In₅GaP₃Sb₃ in Pm, No. 6 was studied in PBEsol, where its ΔHf equals -0.09 eV per atom.
1T-CoTe₂ was studied in MACE-MPA-0 (machine-learned potential) (remark: doubtful: it includes the strain energy of another functional's geometry), where its ΔHf equals -0.22 eV per atom. Experiment gives CoTe2 (Pnnm) a formation enthalpy of -19.5 kcal/mol, or -0.282 eV/atom (measured at 603-723 K, corrected to 298 K with estimated heat capacity change, emf cell).
Within LDA, the (001) surface of alpha-cristobalite SiO₂ in P4₁2₁2, No. 92 (6.9 Å thick layer) is found to have a calculated Eg (direct) of 3.606 eV. In the lab, bulk SiO2 (P42/mnm) shows an optical gap of 8.75 eV (single crystal, 290 K, optical absorption threshold).
Within PET-OMat-S (machine-learned potential), the (110) surface of half-Heusler NiMnSb in F-43m, No. 216 (10.3 Å thick layer) is found to have a γ_surf of 1.20 J m⁻².
An ultrathin sheet of BiSbTe₃ in R3m, No. 160 (3-layer) was studied in r2SCAN+D4 (remark: doubtful), where its ionisation energy equals 4.88 eV.
The (001) surface of Ru2GeSi in P21 (4.8 Å film) was studied in rSCAN, where its calculated bandgap equals 0.00 eV. Experimentally, bulk RuSi0.5Ge0.5 (alloy, P213) has a band gap of 0.2 eV (electrical transport).
Within LDA, an ultrathin sheet of ordered GeTe₀.₂₅Se₀.₇₅ is found to have an orientationally averaged effective hole mass (harmonic average) of 0.123 m_0 and a mixing energy relative to isostructural GeTe and GeSe sheets of 6.604 meV/atom.
Within PBE, the (11-20) surface of AgBiS₂ in R-3m, No. 166 (4.0 Å thick layer) is found to have an ionisation energy of 4.68 eV.
ScGa₂AlO₆ in R3, No. 146 was studied in MACE-MPA-0 (machine-learned potential), where its volume per atom equals 10.1 A^3/atom.
Within PBE+D3(BJ), neutral antisite Nb on the W sublattice (NbW) in NbWS₂Se₂ in P3m1, No. 156 (24-atom cell, μi = μi(pure element)) is found to have an energy of formation of -0.83 eV.
BiGaTe₃ in C2/m, No. 12 was studied in PBEsol, where its volume per atom equals 29.6 A^3/atom.
A neutral Pd vacancy in Heusler LiPd2Ga in Fm-3m (32-atom cell, from the pure elements) was studied in PBE (remark: doubtful: it includes the strain energy of another functional's geometry), where its energy of formation equals 1.18 eV.
Within PBE, O substituting for N (ON) (next to 3 Si) in ordered Ge₁.₅Si₁.₅N₄ in R3, No. 146 (on 1 of 16 sublattice sites) (remark: doubtful: it includes the strain energy of another functional's geometry) is found to have a substitution energy E_sub of 0.29 eV.
Within r2SCAN+D3(BJ), AlSb in R-3m is found to have a cell length a of 3.336 Å, a lattice parameter c of 28.84 Å, a ρ_calc of 5.332 g/cc, an average distance from each atom to its closest neighbor of 2.793 Å and an average spacing between neighboring layers of 9.614 Å. Measurements on AlSb (zincblende, F-43m) find a density of 4.29 g/cm³ (300 K).
A neutral missing Fe atom (VFe) in Co₄Al₃Fe in Im-3m, No. 229 (32-atom cell, μi = μi(pure element)) was studied in PBE, where its energy of formation equals 2.44 eV.
The (100) surface of ordered W₀.₅Mo₀.₅Si₂ in C2/m, No. 12 (11.7 Å thick layer) was studied in PBE, where its WF equals 4.40 eV.
Within PBEsol, the (100) surface of tetragonal rutile SnO₂ (7.1 Å thick layer) is found to have an electron affinity (EA) of 6.32 eV. As measured, SnO2 (P42/mnm) has an electron affinity of 4.3 eV.
Within HSE06@PBE, an ultrathin sheet of r-BN in R3m, No. 160 (1L) is found to have an ionisation energy of 6.63 eV.
Within PBE, a slab cut parallel to the (0001) plane of Pt₂Rh (film thickness ~14 Å, {111}-oriented with respect to the parent cubic axes) is found to have a WF of 5.58 eV.
Ga substituting for Sn (GaSn) (next to 2 C and 2 Ge) in SnSi₂CGe₂ in P1, No. 1 (on 1 of 6 sublattice sites) was studied in PBEsol, where its density of states within about 0.4 eV of the Fermi energy equals 0.171 states/eV per atom.
Within PBEsol, the (11-20) surface of NiAs-type NiTe (6.0 Å thick layer) is found to have a γ_surf of 0.67 J m⁻².
N substituting for O (NO) (site 2 of 3) in thortveitite-type In₂Si₂O₇ (N doping level: 14.3%) was studied in PBEsol, where its cell length a equals 6.670 Å, its length of lattice vector b equals 8.725 Å, its lattice parameter c equals 4.800 Å, its ⟨dNN⟩ (dopant site, 2-fold coordination) equals 1.677 Å and its ΔV_atom/V_atom equals 1.820 %.
A neutral interstitial H atom (Hᵢ) in ordered Hf₀.₆Zr₀.₄N in R-3m, No. 166 (30-atom cell, μi = μi(pure element)) was studied in PBEsol, where its energy of formation equals 1.24 eV.
Mg4ZnO5 in C2/m was studied in PBEsol, where its calculated widest gap in the density of states around EF equals 3.445 eV and its calculated E_LUMO − E_HOMO equals 3.445 eV.
Within LDA, the (11-20) surface of GeSi₂ in P3m1, No. 156 (film thickness: 5.9 Å, termination: H) is found to have an ionisation energy of 4.92 eV.
N substituting for O (NO) in LiAlC₂O₆ in R-3, No. 148 (on 1 of 24 sublattice sites) was studied in LDA, where its cell length a equals 4.501 Å, its lattice parameter c equals 14.28 Å, its mean nearest-neighbor distance dNN of the dopant site equals 1.300 Å and its ΔV_atom/V_atom equals 0.676 %.
The (100) surface of NbMo in Cmmm, No. 65 (11.3 Å thick layer) was studied in WC (remark: doubtful: it includes the strain energy of another functional's geometry), where its γ_surf equals 3.35 J m⁻².
Within RPBE, the (11-20) surface of TaCu in R-3m (6.9 Å film) is found to have a WF of 3.52 eV.
ordered Zn₀.₅Hg₀.₅S₀.₇₅Se₀.₂₅ in Pmm2, No. 25 was studied in PBE, where its G_VRH equals 21.47 GPa, its E_Hill equals 57.15 GPa, its maximum phonon frequency at Γ (simulation cell) equals 282.6 cm⁻¹, its Poisson's ratio νH in the Hill approximation equals 0.331, its polycrystalline P-wave velocity equals 3.743 km/s and its polycrystalline shear wave velocity equals 1.882 km/s.
Cd3Hg2STe4 in Cm was studied in Stillinger-Weber (force field), where its polycrystalline shear wave velocity equals 1.690 km/s and its elastic Debye temperature θD equals 177.8 K.
The (11-20) surface of YAlO₃ in R-3c, No. 167 (7.9 Å thick layer) was studied in PBEsol, where its ionisation energy equals 6.51 eV.
The (100) surface of AgInSe₂ in P4/nmm, No. 129 (3.9 Å thick layer) was studied in r2SCAN, where its WF equals 4.38 eV.